Computed values

a fcc Cu (100) contact to rhombohedral CaGa2As2 (10-14) was studied in r2SCAN+rVV10 with HSE06 band edges (remark: this method failed a lab check: a barrier's change between two metals on one substrate), where its Φ_Bn equals 0.745 eV and its Φ_Bp equals -0.342 eV.
Fm-3m Au(110) on I-42m Cu2ZnSiTe4(110), fit 3 was studied in r2SCAN+rVV10 with HSE06 band edges (remark: this method failed a lab check: a barrier's change between two metals on one substrate), where its Φ_Bn equals 0.540 eV and its Φ_Bp equals 0.338 eV.
Within DFT-r2SCAN, the PdSi/GaSb (001) contact is found to have a specific interfacial energy of 0.527 J/m2.
Within HSE06 + SOC, the interface of Al0.6875Ga0.3125P with Al0.0625Ga0.9375P, coherently strained to (110)-oriented GaP is found to have a CBO (Al0.0625Ga0.9375P relative to Al0.6875Ga0.3125P) of 0.390 eV, a VBO (Al0.6875Ga0.3125P relative to Al0.0625Ga0.9375P) of -0.361 eV, a theoretical band gap of Al0.6875Ga0.3125P of 2.19 eV and a theoretical band gap of Al0.0625Ga0.9375P of 2.22 eV.
Within r2SCAN+rVV10 with HSE06 band edges, rhombohedral SnSb2Te4 (0001) on fluorite ThO2 (111) is found to have a VBO (SnSb2Te4 relative to ThO2) of 2.11 eV and a CBO (SnSb2Te4 relative to ThO2) of -3.70 eV.
Within r2SCAN+rVV10 with HSE06 band edges, 1L-HfNCl/1L-SiH is found to have a CBO (HfNCl relative to SiH) of -1.44 eV.
Within r2SCAN+rVV10, Fm-3m LiCl(100) on Pm-3m CsPbCl3(100) is found to have a W_sep of 0.252 J/m2, a minimum interfacial distance of 2.45 angstrom and an interface dipole of 0.350 eV.
a cubic TiN (100) contact to chalcopyrite CuInTe2 (110), lattice match 3 was studied in r2SCAN+rVV10 with HSE06 band edges (remark: this method failed a lab check: a barrier's change between two metals on one substrate), where its Φ_Bn equals 0.664 eV and its Φ_Bp equals 0.167 eV.
monolayer PbI2 on CoSi2(110) was studied in r2SCAN+rVV10 with HSE06 band edges (remark: this method failed a lab check: a barrier's change between two contacts, against spectra), where its Φ_Bp equals 2.07 eV.
Fm-3m Cu(100) on I-42d MgGeP2(001) was studied in r2SCAN+rVV10 with HSE06 band edges (remark: this method failed a lab check: a barrier's change between two metals on one substrate), where its Φ_Bn equals 1.36 eV and its Φ_Bp equals 0.726 eV.
Rh on amorphous SiO2 was studied in r2SCAN with HSE06 band edges (remark: a learned potential made the glass; doubtful), where its Φ_Bp equals 4.39 eV.
the interface of ZnSe with Ge, coherently strained to (110)-oriented Ge was studied in HSE06 + SOC, where its VBO (ZnSe relative to Ge) equals -1.55 eV, its theoretical band gap of ZnSe equals 2.32 eV and its theoretical band gap of Ge equals 0.716 eV. In the lab, the interface of Ge with ZnSe shows a valence band offset of 1.4 eV (in size, no intralayer).
cubic SrTiO3 (110) on monoclinic ScAl3N4 (010) [wurtzite (11-20)] was studied in r2SCAN+rVV10 with HSE06 band edges, where its VBO (SrTiO3 relative to ScAl3N4) equals -0.712 eV and its CBO (SrTiO3 relative to ScAl3N4) equals -2.42 eV.
R-3m PtCoO2(0001) on Fddd Sc2S3(001) was studied in r2SCAN+rVV10 with HSE06 band edges (remark: this method failed a lab check: a barrier's change between two metals on one substrate), where its Φ_Bn equals 0.305 eV and its Φ_Bp equals 1.63 eV.
P63/mmc Ta4AlC3(0001) on P3121 Te(10-10) was studied in r2SCAN+rVV10 with HSE06 band edges (remark: this method failed a lab check: a barrier's change between two metals on one substrate), where its Φ_Bn equals 0.218 eV and its Φ_Bp equals 0.194 eV.
P21/c La2Si2O7(001) on Pnma GeSe(100) was studied in r2SCAN+rVV10 with HSE06 band edges, where its VBO (La2Si2O7 relative to GeSe) equals -2.56 eV and its CBO (La2Si2O7 relative to GeSe) equals 3.06 eV.
a hexagonal Zr (10-11) contact to cubic MgAl2O4 (110), lattice match 2 was studied in r2SCAN+rVV10 with HSE06 band edges (remark: this method failed a lab check: a barrier's change between two metals on one substrate), where its Φ_Bn equals 2.31 eV and its Φ_Bp equals 4.96 eV.
Within DFT-r2SCAN, GaN with an a-Ti0.9Al0.1O1.95 overlayer (remark: a learned potential made the glass) is found to have a ρ (insulator) of 3.34 g/cc and a relative permittivity of the insulating film at optical frequencies of 4.57.
Within r2SCAN+rVV10, P63/mmc Ti(10-10) on Fm-3m HfN(100) is found to have a W_sep of 3.58 J/m2, a minimum interfacial distance of 2.18 angstrom and a contact potential difference of 1.81 eV.
Within r2SCAN+rVV10, rock-salt NdTe (100)/rhombohedral Bi2Te2Se (0001) (remark: this method failed a lab check: work of separation) is found to have a W_sep of 0.440 J/m2.
the BaO-terminated BaTiO3 (001) (cubic perovskite type)/CuZn (110) interface was studied in r2SCAN+rVV10 with HSE06 band edges, where its Φ_Bn equals 1.36 eV.
P4/nmm NdSF(001) on P63/mmc WSe2(0001) was studied in r2SCAN+rVV10 with HSE06 band edges (remark: 4f levels left out), where its VBO (NdSF relative to WSe2) equals -1.74 eV and its CBO (NdSF relative to WSe2) equals -1.10 eV.
Within r2SCAN with HSE06 band edges, the NiSi/CdTe (001) contact (remark: this method failed a lab check: a barrier's change between two contacts on one III–V crystal; this method failed a lab check: a barrier's change between two nitrides or other such compounds on Si or Ge) is found to have a Φ_Bn of 0.513 eV and a Φ_Bp of 0.730 eV.
Within r2SCAN+rVV10, Fm-3m Au(110) on F-43m BAs(110) (remark: this method failed a lab check: work of separation) is found to have a W_sep of 1.60 J/m2.
Within r2SCAN+rVV10, the MgF2 (110) (rutile type)/Ir (001) interface is found to have a metal–substrate distance of 2.22 angstrom.
cubic GaP (110)/tetragonal Ba2ZrO4 (001) was studied in r2SCAN+rVV10, where its W_sep equals 0.534 J/m2, its minimum interfacial distance equals 1.82 angstrom and its interface dipole equals 1.95 eV.
Within r2SCAN+rVV10 with HSE06 band edges, a fcc Cu (111) contact to trigonal MgBr2 (0001) (remark: this method failed a lab check: a barrier's change between two metals on one substrate) is found to have a Φ_Bn of 1.69 eV and a Φ_Bp of 3.76 eV.
pyrochlore-type lanthanum zirconium oxide was studied in DFT-r2SCAN, where its ΔH_f equals -3.80 eV atom⁻¹. In experiments on it, the formation enthalpy is -4102 kJ/mol (powder, 298 K, high-temperature oxide melt drop solution calorimetry).
Within r2SCAN+rVV10 with HSE06 band edges, a fcc Cu (100) contact to rhombohedral SrCeN2 (10-14) (remark: this method failed a lab check: a barrier's change between two metals on one substrate) is found to have a Φ_Bn of 0.459 eV and a Φ_Bp of 1.51 eV.
Within r2SCAN+rVV10, cubic Ar (110)/rhombohedral Al2O3 (01-12), lattice match 3 is found to have a W_sep of 0.206 J/m2, a minimum interfacial distance of 2.90 angstrom and an interface dipole of -0.573 eV.
Within r2SCAN+rVV10, P-31m BaSb2O6(11-20) on Pm-3m BaSnO3(100) is found to have a W_sep of 1.75 J/m2, a minimum interfacial distance of 2.01 angstrom and an interface dipole of 0.841 eV.
Within r2SCAN+rVV10 with HSE06 band edges, a monoclinic Sr2Ru3O10 (10-1) contact to tetragonal BaTiO3 (100) (remark: this method failed a lab check: a barrier's change between two metals on one substrate) is found to have a Φ_Bn of 1.74 eV and a Φ_Bp of 1.54 eV.